DFT results

CaPtAl (P4/nmm), Hf substituting for Ca, 1 in 8
functional: r²SCAN
lattice constant a: 4.187 Å
lattice constant c: 6.956 Å
mean distance from the doped site to its 9 nearest neighbours: 3.049 Å
change in volume per atom: -3.304 %

V3Mo2Ru (P4/mmm), Ni substituting for Ru, 1 in 4
functional: PBEsol
lattice constant a: 3.012 Å
lattice constant c: 9.022 Å
mean distance from the doped site to its 8 nearest neighbours: 2.605 Å
change in volume per atom: -0.539 %

tetragonal Ga2La6NO (I4/mmm, no. 139)
functional: PBEsol
lattice constant a: 7.024 Å
lattice constant c: 9.936 Å

trigonal MoSeTe3Zr (P3m1, no. 156)
functional: r2SCAN+rVV10
lattice constant a: 3.677 Å
lattice constant c: 13.83 Å

triclinic AlIn2Sb3 (P1, no. 1)
functional: PBEsol
lattice constant a: 4.312 Å
lattice constant b: 4.315 Å
lattice constant c: 8.487 Å

tetragonal AsPt3Y (I4mm, no. 107)
functional: r²SCAN
lattice constant a: 4.026 Å
lattice constant c: 11.27 Å
density: 13.62 g/cm³
mean distance to the nearest neighbour: 2.513 Å
shortest distance between two atoms: 2.334 Å

tetragonal Mo2Ta (I4/mmm, no. 139), substitutional Mn on the Mo site (Mn_{Mo}), site fraction 1/18
functional: r²SCAN
lattice constant a: 3.179 Å
lattice constant c: 9.604 Å
mean distance from the doped site to its 8 nearest neighbours: 2.717 Å
change in volume per atom: -0.876 %

tetragonal Al6ScTi (P4/mmm, no. 123)
functional: r²SCAN
lattice constant a: 4.024 Å
lattice constant c: 8.026 Å

La6RuIr2Rh (R3), Zr substituting for La (site 2 of 2), 1 in 18
functional: r²SCAN
lattice constant a: 7.187 Å
lattice constant c: 19.45 Å
mean distance from the doped site to its 4 nearest neighbours: 2.681 Å
change in volume per atom: -1.664 %

orthorhombic cesium chromium triiodide (Pbcn, no. 60), substitutional Te on the I site (Te_{I}) (site 1 of 2), site fraction 1/24
functional: PBEsol
lattice constant a: 7.938 Å
lattice constant b: 13.82 Å
lattice constant c: 6.681 Å
mean distance from the doped site to its 2 nearest neighbours: 2.647 Å
change in volume per atom: -0.381 %

cubic Cu3Ir4O12 (Im-3, no. 204), substitutional Sn on the Cu site (Sn_{Cu}), site fraction 1/6
functional: r²SCAN
lattice constant a: 7.414 Å
mean distance from the doped site to its 4 nearest neighbours: 2.015 Å
change in volume per atom: 2.181 %

orthorhombic B2CaS4 (Cccm, no. 66), substitutional Na on the Ca site (Na_{Ca}), site fraction 1/6
functional: r²SCAN
lattice constant a: 5.192 Å
lattice constant b: 9.868 Å
lattice constant c: 9.846 Å
mean distance from the doped site to its 8 nearest neighbours: 2.984 Å
change in volume per atom: -0.016 %

hexagonal Al3Nb2Pt (P6_3/mmc, no. 194)
functional: r²SCAN
lattice constant a: 5.200 Å
lattice constant c: 7.990 Å
density: 8.196 g/cm³
mean distance to the nearest neighbour: 2.624 Å
shortest distance between two atoms: 2.522 Å

Pd3As (P1), Pb substituting for As, 1 in 8
functional: r²SCAN
lattice constant a: 4.873 Å
lattice constant b: 7.515 Å
lattice constant c: 7.676 Å
mean distance from the doped site to its 9 nearest neighbours: 2.738 Å
change in volume per atom: 2.214 %

V3Cu2 (Fmmm)
functional: r²SCAN
lattice constant a: 4.267 Å
lattice constant b: 4.268 Å
lattice constant c: 13.82 Å
density: 7.386 g/cm³
mean distance to the nearest neighbour: 2.518 Å
mean distance from Cu to its 14 nearest neighbours: 2.702 Å

orthorhombic Ba3O9PbTi2 (Amm2, no. 38)
functional: PBEsol
lattice constant a: 12.03 Å
lattice constant b: 5.856 Å
lattice constant c: 5.917 Å

Yb2Au2Pb (P4/mbm)
functional: r²SCAN
lattice constant a: 8.009 Å
lattice constant c: 3.763 Å

D022 TaNi3 (I4/mmm)
functional: r²SCAN
lattice constant a: 3.598 Å
lattice constant c: 7.419 Å
density: 12.35 g/cm³
mean distance to the nearest neighbour: 2.544 Å
shortest distance between two atoms: 2.544 Å
observed: a = 3.627, c = 7.455 Å (diffraction)

Ru2Rh (P-3m1)
functional: r²SCAN
lattice constant a: 2.702 Å
lattice constant c: 12.88 Å
density: 12.44 g/cm³
mean distance to the nearest neighbour: 2.633 Å
shortest distance between two atoms: 2.625 Å

monoclinic Si6Sn (Cm, no. 8)
functional: PBEsol
lattice constant a: 6.833 Å
lattice constant b: 3.945 Å
lattice constant c: 22.79 Å

tetragonal SiTaTe (P4/nmm, no. 129)
functional: r2SCAN+D3(BJ)
lattice constant a: 3.510 Å
lattice constant c: 10.11 Å
density: 8.973 g/cm³
mean distance to the nearest neighbour: 2.660 Å
mean spacing of the layers: 10.11 Å

monoclinic Al5As2Sb3 (Cm, no. 8), substitutional P on the As site (P_{As}) (site 1 of 2), site fraction 1/6
functional: r²SCAN
lattice constant a: 13.96 Å
lattice constant b: 4.217 Å
lattice constant c: 10.34 Å
mean distance from the doped site to its 4 nearest neighbours: 2.429 Å
change in volume per atom: -0.737 %

orthorhombic HfSe5 (Cmcm, no. 63)
functional: r2SCAN+D3(BJ)
lattice constant a: 3.675 Å
lattice constant b: 13.71 Å
lattice constant c: 12.31 Å
density: 6.141 g/cm³
mean distance to the nearest neighbour: 2.536 Å
mean spacing of the layers: 6.853 Å

trigonal CuHfZn (P31m, no. 157)
functional: r²SCAN
lattice constant a: 6.748 Å
lattice constant c: 3.562 Å